r²SCAN+rVV10 predicts that C3Se8 (No. 2) has a ΔHf of 0.37 eV atom⁻¹.

r²SCAN+D3(BJ) predicts that C6H12N2PdS4 (No. 2) (-3% biaxial strain in the (100) plane, other dimensions held) has a hole conductivity effective mass (directional harmonic mean) of 2.304 m_e, a ΔE vs. the undeformed cell of 2.859 meV per atom and an average in-plane stress (tensile positive) of -1.593 GPa.

SCAN+rVV10 predicts that KAlTe2 (No. 140) has a relative energy E_rel (reference: C2/c structure) of -32.10 meV per atom.

r2SCAN predicts that Cu2HgGeSeTe3 (No. 8) has an average DOS within approximately ±0.2 eV of the Fermi level of 0.054 states/eV per atom.

PBEsol gives CoV (No. 221) (-1% uniaxial strain along [110]) a mass per unit volume of 7.848 g cm⁻³, an average nearest-neighbor distance ⟨dNN⟩ of 2.464 Å, a distance from vanadium to the closest atom in its first coordination shell of 2.464 Å, a maximum first-shell bond length around vanadium of 2.479 Å and an average lateral strain of 0.368 %.

PBEsol gives NbCo2 (No. 194) (-3% biaxial strain in the (10-10) plane) an average DOS within approximately ±0.4 eV of the Fermi level of 1.389 states/eV per atom, a spin polarisation in the vicinity of the Fermi level of -6.46 %, a maximum site-projected spin moment of 0.646 Bohr magnetons and an average in-plane stress (tensile positive) of -15.82 GPa.

HSE06 gives In6GaN7 (No. 146) (-1.2% uniaxial strain along [1-100]) a theoretical smallest direct gap of 0.717 eV.

r2SCAN predicts that CaMn2Sb2 (No. 164) (+1% biaxial strain in the (0001) plane) (remark: not the ground state) has an average DOS within approximately ±0.2 eV of the Fermi level of 0.589 states/eV per atom, a spin polarisation in the vicinity of the Fermi level of -17.54 % and a maximum site-projected spin moment of 4.005 Bohr magnetons. Experimentally, unstrained CaMn2Sb2 (trigonal CaAl2Si2-type, P-3m1) has an ordered moment of 2.8 μB (for Mn, neutron diffraction).

EAM (force field) predicts that Pt4Cu3Al (No. 139) (+2% biaxial strain in the (001) plane, other dimensions held) (remark: doubtful: it relaxed to a cell whose proportions differ from the given one's by over 8%) has a ΔE vs. the undeformed cell of 13.76 meV per atom and an average in-plane stress (tensile positive) of 7.957 GPa.

OFR2 predicts that ordered Pt2CuIn0.5Ga0.5 (No. 139) has an average DOS within approximately ±0.2 eV of the Fermi level of 0.231 states/eV per atom.

r²SCAN+SOC gives ZrTi2MoZn2 (No. 65) (+1.5% uniaxial strain along [001]) an atomic volume of 16.6 Å³/atom.

PBEsol gives Sc5RhPd4 (No. 123) (-2% biaxial strain in the (100) plane) an atomic volume of 16.9 Å³/atom.